| Compound | Symmetry | System | Method | Remark | Bulk elastic modulus [GPa] | measured |
|---|---|---|---|---|---|---|
| tetragonal LaMnZn$_{2}$ | P4/mmm | - | PET-OMat-S (machine-learned potential) | - | 56 | - |
| SnSi4Ge5 | I-4m2 | - | PBE | - | 67 | - |
| TiTaAgCu2 | I4mm | - | MACE-MPA-0 (machine-learned potential) | - | 120 | - |
| tetragonal Fe$_{2}$Co$_{2}$PdNi | P4/mmm | - | MACE-MPA-0 (machine-learned potential) | - | 168 | - |
| cubic LaGe$_{3}$ | Pm$\bar{3}$m | - | MACE-MPA-0 (machine-learned potential) | - | 73 | - |
| Ti3PtAl4 | Pm | - | PET-OMAD-S (machine-learned potential) | - | 124 | - |
| Cd3ZnSe3Te | P3m1 | - | PBEsol | - | 52 | - |
| Cu2BiSbS4 | P21/m | - | PET-OMat-S+D3(BJ) (machine-learned potential) | - | 62 | - |
| hexagonal Rb$_{4}$CuPBr$_{3}$ | P$\bar{6}$m2 | - | PET-OMat-S (machine-learned potential) | - | 14 | - |
| PtAl2 | Fm-3m | on the lattice of PtIn2 | MACE-MPA-0 (machine-learned potential) | - | 28 | - |
| Pt | - | - | LDA | - | 302 | bulk modulus = 278 GPa |
| tetragonal KLaRuO$_{4}$ | I4mm | - | SevenNet-0 (machine-learned potential) | doubtful: the cell is unstable against strain in DFT | 104 | - |